Calculations on NaLiBa2F6 (P21/c, #14) with DD-r²SCANH with spin-orbit coupling yield a calculated band-gap energy of 11.98 eV.

Calculations on BeB2S4 (P42/m, #84) with HSE06 yield a calculated band-gap energy of 3.73 eV.

With HSE06, we obtain for Tl2AgBSe4 (P-1, #2) a calculated band-gap energy of 1.62 eV.

With HSE06, we obtain for orthorhombic ZnSiN2 (Pna21, #33) a calculated band-gap energy of 4.82 eV.

Calculations on Cs2CuInCl6 (P63mc, #186) with HSE06 yield a calculated band-gap energy of 2.44 eV.

With r²SCAN+U, we obtain for BaCo2O4 (Cmc21, #36) a calculated band-gap energy of 1.44 eV.

Calculations on BaHg2O2Cl2 (Cmmm) with HSE06 yield a calculated band-gap energy of 3.30 eV.

Calculations on Bi2SeS2 (Pnma) with r²SCAN+rVV10 yield a calculated band-gap energy of 1.33 eV.

Calculations on Cs4LaTaP4 (I222, #23) with HSE06 yield a calculated band-gap energy of 1.29 eV.

With r²SCAN, we obtain for Na3CoFeO5 (C2) a calculated band-gap energy of 0.63 eV.

With HSE06, we obtain for half-Heusler LiCaP a calculated band-gap energy of 2.59 eV.

With HSE06, we obtain for AlBN2 (Pna21, #33) a calculated band-gap energy of 6.31 eV.

With HSE06, we obtain for RbTaTeO6 (Imma, #74) a calculated band-gap energy of 4.11 eV.

Calculations on LuOCl (R-3m, #166) with G0W0 with spin-orbit coupling yield a calculated band-gap energy of 6.90 eV.

With HSE06, we obtain for Li3Fe4P4 (P4mm, #99) a calculated band-gap energy of 0.00 eV.

With PBE, we obtain for DyPd2Sn (Fm-3m) (remark: 4f levels left out) a calculated band-gap energy of 0.00 eV.

Calculations on CaB2C2 (I4/mcm, #140) with HSE06 yield a calculated band-gap energy of 1.01 eV.

With HSE06, we obtain for K2S2O7 (C2, #5) a calculated band-gap energy of 7.16 eV.

Calculations on Sr2NF (R-3m, #166) with HSE06 yield a calculated band-gap energy of 2.66 eV.

With HSE06, we obtain for RbBeF3 (Pnma, #62) a calculated band-gap energy of 9.25 eV.

With HSE06, we obtain for BeCO3 (P21, #4) a calculated band-gap energy of 7.12 eV.

With r²SCAN, we obtain for TcP4 (P-1, #2) a calculated band-gap energy of 0.36 eV.

With HSE06, we obtain for RbNa2AuS2 (C2/c, #15) a calculated band-gap energy of 3.31 eV.

With r²SCAN, we obtain for PaTaO5 (C2/c, #15) a calculated band-gap energy of 3.18 eV.

Calculations on Cs3LiSn4 (Cmc21, #36) with HSE06 yield a calculated band-gap energy of 1.33 eV.

With r²SCAN+U, we obtain for MnFe2O4 (C2/m, #12) a calculated band-gap energy of 1.12 eV. Experimentally, MnFe2O4 (Fd-3m) has an optical gap of 1.5 eV (nanostructure, 6 nm, diffuse reflectance).

With HSE06, we obtain for RbSnIBr2 (Pnma, #62) a calculated band-gap energy of 1.47 eV.

With HSE06, we obtain for BiBO3 (Ama2) a calculated band-gap energy of 3.96 eV.

With r²SCAN, we obtain for KNiRuF7 (Imma, #74) a calculated band-gap energy of 0.85 eV.

Calculations on Ba2CeTa2N6 (I4/mmm) with HSE06 yield a calculated band-gap energy of 1.80 eV.

With vdW-DF3-opt2, we obtain for CaBiO2Br (P21/m, #11) a calculated band-gap energy of 3.12 eV.

With r²SCAN, we obtain for LiY2B6 (P2/m, #10) a calculated band-gap energy of 0.00 eV.